formula; symmetry; system; functional; remark; result; experiment
Y4Al2O9; P21/c; -; HSE06; -; calculated electronic band gap 6.04 eV; -
gold zinc germanide AuZnGe; F-43m, cubic; (110) slab, 10.7 Å film; optB88-vdW; -; density of states within about 0.2 eV of the Fermi energy 0.273 states/eV per atom; -
titanium sulfide TiS3; P21/m, monoclinic; cobalt incorporated on the titanium sublattice, 25% Co; LDA; doubtful; calculated widest band gap in the vicinity of the Fermi level 0.211 eV; TiS3 (P21/m): optical gap = 1.07 eV (at an unstated temperature, from the photocurrent's spectrum, on interconnected ribbons)
zinc-blende BeSe; F-43m; C substituting for Se, 1 in 27; PBEsol; -; "calculated widest band gap in the vicinity of the Fermi level 2.305 eV; calculated energy gap between occupied and unoccupied states 0.000 eV"; undoped BeSe (F-43m): band gap = 4.0 eV